Calculated properties

| compound | space group | case | method | remark | volume [A^3/atom] | experiment |
|---|---|---|---|---|---|---|
| La₂In | P6₃/mmc | +2% (0001) biaxial strain | r2SCAN | - | 34 | - |
| Ge₂Sc₂Te₅ | P3̄m1 | P3̄m1 ordered phase, 14% dissimilar pairs | vdW-DF-cx | - | 28 | - |
| PbFCl | P6₃/mmc | +1% [0001] uniaxial strain | SCAN | - | 21 | unstrained PbFCl (P4/nmm): volume 20.40 Å³/atom (diffraction) |
| antifluorite Rb₂O | - | - | r²SCAN+D3(BJ) | - | 25 | volume 25.52 Å³/atom (diffraction) |
| rutile HfO₂ | P4₂/mnm | - | PBEsol | - | 12 | HfO2 (P21/c): volume 11.53 Å³/atom (diffraction) |
| WMo | Cmmm | - | CHGNet 0.3.0 (machine-learned potential) | - | 16 | - |
| SnMoS₄ | P3m1 | - | rev-vdW-DF2 | - | 20 | - |
| Ta | Im-3m | at 8 GPa | PBEsol | - | 17 | Ta (Im-3m) at ambient pressure: volume 18.06 Å³/atom (diffraction) |
| GaAlAsSb | R3m | +1.5% [0001] uniaxial strain | PET-OMAD-S (machine-learned potential) | - | 26 | - |
| InGaSbCl | P3m1 | - | rev-vdW-DF2 | - | 30 | - |
| NiAs-type CrTe | - | - | PBE | not the ground state | 22 | volume 21.31 Å³/atom (diffraction) |
| Y₅Ni₂Bi | I4/mcm | +2.4% (001) biaxial strain | PET-OMAD-S (machine-learned potential) | - | 24 | - |